First-principles data

Compound & Space group & System & Functional & Result & expt. \\
\hline
ZnGaAsS & R3m, #160 & - & r²SCANh & theoretical E_g^dir 2.05 eV; theoretical E_g (with SOC) 1.94 eV; theoretical density 4.74 g/cm3; formation energy ΔE_cp relative to the most competing phases 40 meV atom⁻¹ & - \\
zirconium diarsenide & Pnma, #62 & - & DFT (r2SCAN) & shear modulus 76 GPa; E-modulus 188 GPa & - \\
Sc5GeTe5 (20-1) surface & C2/m, #12 & - & r²SCAN+rVV10 & surface energy per unit area 0.65 J m-2 & - \\
hexagonal GST & - & - & HSE06+D3 & volume 29.3 A^3/atom & - \\
CsHgScTe3 & Cmcm, #63 & - & r²SCAN+rVV10 & theoretical density 6.06 g/cm3; formation energy ΔE_cp relative to the most competing phases 4 meV atom⁻¹; cohesive energy E_c 3.26 eV per atom & - \\
Ge2TeS2 & Cc & - & phonons at Γ and the response to a field (r²SCAN+rVV10) & low-frequency dielectric constant used as input to AMSET 9.4; effective polar phonon frequency in energy units 26 meV & - \\
Gd2Mo4O15 & P21/c & gap: own, wavelength: 589, thickness: 30 & r²SCAN+U with independent particles and r²SCAN+U's gap, at long wavelengths & long-wavelength refractive index (IPA) 2.09; independent-particle birefringence Δn in the long-wavelength limit 0.066 & - \\
Fe5Ag4 & I4/mmm & - & DFT (r2SCAN) & max. atomic moment 2.99 μB; volume magnetization μ_0M 1.29 T; abs(P(E_F)) 53 %; E(lowest non-FM order) − E(FM) 5 meV per magnetic atom & - \\
Hf7Rh3 & P4/mmm & - & DFT (r2SCAN) & theoretical density 13.69 g/cm3; formation energy ΔE_cp relative to the most competing phases 9 meV atom⁻¹; cohesive energy E_c 6.70 eV per atom; density of states at the Fermi level 0.86 per eV per atom & - \\
PdSbSe & P213 & - & optB86b-vdW & volume 21.6 A^3/atom & volume = 21.02 Å³/atom (diffraction) \\
Al2MoO6 & P42/mnm, #136 & - & HSE06, of the electrons alone, at long wavelengths & birefringence 0.124; refractive index n 2.177 & - \\
NaBaNb2O6 & P4/mmm, #123 & - & DFT (r2SCAN) & compression modulus 191 GPa & - \\
Zr2CoNi & Amm2, #38 & - & DFT (r2SCAN) & max. atomic moment 0.89 μB; volume magnetization μ_0M 0.00 T; abs(P(E_F)) 0.00 %; E(lowest non-FM order) − E(FM) -9 meV per magnetic atom & - \\
In2Ga4O9 & C2/m, #12 & temperature: 300 & DFT (r2SCAN) & lattice thermal conductivity along the most conductive direction at room temperature (BTE, r2SCAN) 14.86 W m⁻¹ K⁻¹; isotropic average of the lattice thermal conductivity tensor at room temperature without isotopic disorder (phonon Boltzmann equation, r2SCAN meta-GGA) 11.75 W m⁻¹ K⁻¹; r2SCAN BTE 4ph share of heat-carrying phonon scattering at room temperature 4.5 %; phonon mean free path at 50% cumulative lattice thermal conductivity at room temperature (BTE, r2SCAN) 104.0 nm; aa component of the lattice thermal conductivity tensor at room temperature (BTE with r2SCAN force constants) 9.08 W m⁻¹ K⁻¹; lattice thermal conductivity along the b axis at room temperature (BTE, r2SCAN) 14.86 W m⁻¹ K⁻¹ & - \\
Zn2NiTa2O8 & C2/c & - & Boltzmann equation in r²SCAN+U & coherence fraction κ_C/κ_L at room temperature (r2SCAN+U, BTE) 10.53 %; average phonon linewidth-to-frequency ratio at room temperature from the Boltzmann transport equation with r2SCAN+U 2.34 % & - \\
Sc6C3Se2 & C2/m & - & DFT (LDA) & volume 16.3 A^3/atom & - \\